First-principles data

According to rev-vdW-DF2, MoSnSSe<sub>3</sub> (Cm) (at the lattice parameters of HfSnSSe<sub>3</sub>) has a calculated energy band gap of 0.00 eV.

At the DFT-r2SCAN level, Sr<sub>4</sub>CaO<sub>5</sub> (I4/m) shows a length of lattice vector a of 8.061 Å, a c-axis lattice parameter of 5.111 Å, a mass per unit volume of 4.706 g/cm³ and an average nearest-neighbor distance of 2.498 Å.

At the PET-OMAD-S (machine-learned potential) level, BaSrHgPb (F-43m) shows a mean atomic volume of 34.1 A^3/atom.

According to HSE06+BSE, Sr<sub>2</sub>ZnO<sub>2</sub>Cl<sub>2</sub> (C2/m) has a binding energy E<sub>b</sub> of the lowest-energy direct exciton of 1.240 eV, an E<sub>opt</sub> (first bright exciton) of 4.835 eV and a n(589 nm) with excitonic effects of 1.908.

According to rVV10, C<sub>6</sub>H<sub>8</sub>Al<sub>2</sub>O<sub>4</sub> (P-1) has a G<sub>H</sub> of 9.94 GPa, a Hill-averaged Young's modulus of 26.20 GPa and a ν<sub>H</sub> of 0.317.

At the PET-OMat-S (machine-learned potential) level, TiNi<sub>2</sub>In (P4/mmm) shows a mean atomic volume of 14.7 A^3/atom.

According to SG4, Zr<sub>3</sub>Nb<sub>2</sub>Pt (Cmmm) (remark: doubtful: it includes the strain energy of another functional's geometry) has a ΔH<sub>f</sub> of -0.29 eV atom⁻¹.

At the DFT-PBEsol level, PtCo<sub>3</sub> (Pm-3m) shows a mean atomic volume of 11.7 A^3/atom.

According to BEEF-vdW, GeSnC (Fdd2) (remark: doubtful: the cells may differ in a second way, such as a distortion that only some of them made, so their differences needn't come from the stated change) has a DOS within ~0.4 eV of E<sub>F</sub> of 0.320 states/eV per atom.

At the DFT-r2SCAN level, Au3Cu (P21/m) shows a DOS within ~0.4 eV of E<sub>F</sub> of 0.276 states/eV per atom and an energy difference ΔE with respect to the Pmmn phase of -5.16 meV atom⁻¹.

According to DFT-r2SCAN, Pt<sub>7</sub>Pb (Fm-3m) (under biaxial strain of +2% in the (110) plane, other dimensions fixed) (remark: doubtful: the average over energy may be far from the value at the Fermi level itself, and can even change the other way) has a DOS within ~0.2 eV of E<sub>F</sub> of 1.167 states/eV per atom.

At the DFT-PBEsol level, LaCuSb (P6<sub>3</sub>/mmc) shows a bulk modulus B of 77 GPa.

According to DFT-PBEsol, HfFeGa2 (Cmcm) has a lowest zone-center optical phonon frequency (negative if imaginary) of -83.35 cm^-1.

According to PET-OMat-S (machine-learned potential), V<sub>3</sub>MoCo<sub>3</sub>Al (P-6m2) has a lowest zone-center optical phonon frequency (negative if imaginary) of -34.84 cm^-1.

According to DFT-r2SCAN, Mg<sub>2</sub>GeS<sub>4</sub> (P-3m1) (at the lattice parameters of Mg<sub>2</sub>SiS<sub>4</sub>) has a bulk modulus B of 65 GPa.

At the DFT-PBEsol level, BaPbHf<sub>2</sub>O<sub>6</sub> (Pmm2) (under +4.5% shear between [001] and [010]) shows an elastic strain energy of 6.278 meV atom⁻¹ and a shear stress component of 3.160 GPa.

At the DFT-PBEsol level, HfMoN<sub>2</sub> (P-6m2) (at p = 4 GPa) shows a mean atomic volume of 10.6 A^3/atom.

According to EAM (force field), Cu<sub>3</sub>AuPd<sub>6</sub> (C2) has a mean atomic volume of 14.2 A^3/atom.

According to DFT-PBEsol, Ti<sub>2</sub>Co<sub>4</sub>CuRh (P4/mmm) (at p = 10 GPa) has a mean atomic volume of 11.2 A^3/atom.

According to DFT-r2SCAN, CaSe<sub>2</sub> (C2/c) has a mean atomic volume of 26.0 A^3/atom.

According to DFT-r2SCAN, RbBiV<sub>2</sub>O<sub>6</sub> (I-42m) has a mean atomic volume of 11.6 A^3/atom.

As measured, unstrained LaNi2AsN (Cmcm) has a band gap of 0 eV (metallic, no gap). At the DFT-PBEsol level, LaNi<sub>2</sub>AsN (Cmcm) (under +3% shear between [001] and [010]) shows a calculated energy band gap of 0.00 eV.

According to rev-vdW-DF2, Ru<sub>3</sub>Ni (Pmm2) has a mean atomic volume of 13.0 A^3/atom.

At the HISS level, Rh<sub>7</sub>Ni<sub>2</sub> (P-31m) shows a net spin moment of 1.34 μB per atom.